Ta₃Ge (space group Pnma), treated as non-magnetic; DFT-r2SCAN; volume: 17.2 Å³/atom
InNaFr₂Cl₆ (space group Fm-3m); HSEsol; volume: 29.5 Å³/atom
MoTl₂Se₄ (space group Pnma); DFT-r2SCAN; volume: 31.7 Å³/atom
Al₅CaP₃ (space group P2₁/m); DFT-r2SCAN; volume: 20.5 Å³/atom
ZnPd₁₁Ni₄Se₂ (space group P4/mmm); DFT-r2SCAN; volume: 14.8 Å³/atom
BiPbAlGaMgLi (space group Pm); DFT-r2SCAN; volume: 24.6 Å³/atom
FeGeF₇ (space group P2₁/m); r2SCAN+U+rVV10; volume: 13.0 Å³/atom
ZrO₂ (space group P6₃/mmc); DFT-r2SCAN; volume: 10.5 Å³/atom; vs experiment: ZrO2 (P21/c): volume 11.72 Å³/atom (diffraction)
InCu₃O₆ (space group C2/m); DFT-r2SCAN; volume: 11.4 Å³/atom
HgF₂ (space group Fm-3m); DFT-r2SCAN; volume: 14.2 Å³/atom; vs experiment: volume 14.17 Å³/atom (diffraction)
MgSi₂CN₂ (space group Cc); DFT-r2SCAN; volume: 10.5 Å³/atom
TiCu₂S₃ (space group Cc), treated as non-magnetic; r2SCAN+rVV10; volume: 18.4 Å³/atom
LaAlO3 (space group I-4); DFT-r2SCAN; volume: 14.2 Å³/atom; vs experiment: LaAlO3 (Pm-3m): volume 11.11 Å³/atom (diffraction)
Sn₃Fe₈Ti₄Sb (space group Pm-3m); DFT-r2SCAN; volume: 14.3 Å³/atom
MoTa₂N (space group Amm2); DFT-r2SCAN; volume: 13.9 Å³/atom
Sr₂ZnO₆Se (space group I4/mcm); DFT-r2SCAN; volume: 14.0 Å³/atom